EAM (force field) run on Ni4PtPdFe2 in Pmm2, no. 25, 1/1 superlattice finished: K0 = 168 GPa
HSE06@PBE run on lead(II) selenide, 2D slab, 180°-twisted bilayer, Pb-on-Pb stacking (remark: doubtful) finished: CBM depth below vacuum = 5.6 eV
HSE06 hybrid DFT run on tungsten telluride, 2D slab, bilayer, 0° twist, Te atop Te (remark: doubtful: the step to a band edge, which was taken from another method's bands, may not hold here) finished: CBM depth below vacuum = 3.4 eV
DFT-LDA run on zirconium ditelluride, 2D slab, bilayer, 0° twist, Te over deeper-lying Te finished: electronic DOS in a window of about ±0.2 eV centered on the Fermi energy = 0.326 states/eV per atom
DFT (PBE) run on Ga4AsPSb2 in P-4m2, no. 115, 1/1 superlattice finished: crystal density = 5.016 g/cm^3, average nearest-neighbor distance = 2.531 Å, lattice parameter along the a axis = 4.189 Å, c-axis lattice parameter = 11.85 Å, mean separation ⟨d⟩ between phosphorus and its 4 closest neighbors = 2.465 Å, mean separation ⟨d⟩ between arsenic and its 4 closest neighbors = 2.522 Å
r²SCAN+rVV10 run on platinum diselenide, 2D slab, bilayer, one layer rotated by 180°, Se over deeper-lying Se (remark: doubtful) finished: ionization potential (IP) = 5.4 eV
DFT-LDA run on wurtzite aluminum arsenide finished: average electron effective mass = 0.30 mₑ [experiment: AlAs (F-43m): electron mass = 0.71 m_e (density-of-states, X minimum)]
PBE+D3(BJ) run on Sb2SeTe2, sheet finished: lattice parameter along the a axis = 4.160 Å, average nearest-neighbor distance = 2.947 Å, out-of-plane distance between the outermost atoms = 7.286 Å
r²SCAN+D3(BJ) run on SbTaC2 in P63mc, no. 186 finished: crystal density = 7.356 g/cm^3, average nearest-neighbor distance = 2.096 Å, lattice parameter along the a axis = 3.378 Å, c-axis lattice parameter = 14.93 Å, mean separation ⟨d⟩ between tantalum and its 4 closest neighbors = 2.047 Å
DFT (PBEsol) run on CoFeSb2PS in Pm, no. 6, 1/1 superlattice finished: formation energy from the elements = -0.4 eV atom⁻¹
SCAN run on Rh2SiGe in Pmc21, no. 26, 1/1 superlattice finished: computed bandgap energy = 0.0 eV
GFN1-xTB (tight binding) run on diamond cubic silicon in Fd-3m, no. 227 finished: cell volume per atom = 22 Å³/atom [experiment: volume = 20.02 Å³/atom (300 K, diffraction)]